Calculated properties

Q: What does r2SCAN+SOC give for Nb2MoAl (Ama2)?
A: The volume is 16.6 Å³ per atom.

Task: estimate the r²SCAN result for ScZnGa2 (R-3m).
Answer: volume 17.7 Å³ per atom

Q: What does GAM give for Si3Ge7 (R3m) (-2% biaxial strain in the (0001) plane)?
A: The volume is 22.4 Å³ per atom.

Task: estimate the PET-MAD-S 1.6 (machine-learned potential) result for orthorhombic Ti₃ZrRu₄ (Pmmm, no. 47).
Answer: volume 15.3 Å³ per atom

Task: estimate the GGA-PBEsol result for ScAlN2 (R3m) (at 8 GPa).
Answer: volume 11.8 Å³ per atom

Q: What does r2SCAN+D3(BJ) give for monoclinic FeTaTe₃ (P2₁/m, no. 11)?
A: The volume is 25.9 Å³ per atom.
In experiments on FeTaTe3 (P21), the volume is 25.28 Å³/atom (diffraction).

Task: estimate the SevenNet-0 (machine-learned potential) result for orthorhombic SiGe₂S₆ (Fdd2, no. 43) (remark: doubtful: it relaxed to a cell whose proportions differ from the given one's by over 8%).
Answer: volume 30.0 Å³ per atom

Q: What does HSE give for orthorhombic Ni₃Pd₃In₂Sn₄ (Imm2, no. 44)?
A: The volume is 18.7 Å³ per atom.

Q: What does HSE03 give for rock-salt TiC (Fm-3m) (+0.75% uniaxial strain along [001])?
A: The volume is 10.0 Å³ per atom.
Measurements on unstrained TiC (Fm-3m) find a volume of 10.13 Å³/atom (diffraction).

Q: What does HSE give for orthorhombic MnFeInGa (Pmmm, no. 47) (remark: doubtful)?
A: The volume is 16.7 Å³ per atom.

Task: estimate the GGA-PBEsol result for Ba2ZrSnO6 (Fm-3m).
Answer: volume 14.3 Å³ per atom

Q: What does LDA give for trigonal PdNiAgIn₂ (P3m1, no. 156) (at 12 GPa)?
A: The volume is 15.9 Å³ per atom.

Task: estimate the PET-OMAD-S (machine-learned potential) result for Be5CdTe6 (P31m).
Answer: volume 23.8 Å³ per atom

Task: estimate the HSE result for InOF (P21/c) (remark: doubtful).
Answer: volume 12.6 Å³ per atom
Measurements on InOF (Fddd) find a volume of 12.48 Å³/atom (diffraction).

Task: estimate the GGA-PBEsol result for tetragonal LaAg₂GeSi (I4mm, no. 107) ((001)-plane biaxial strain: +1.2%).
Answer: volume 19.9 Å³ per atom

Q: What does N12-SX give for tetragonal Be₂ZnHgS₄ (P4̄2m, no. 111)?
A: The volume is 18.1 Å³ per atom.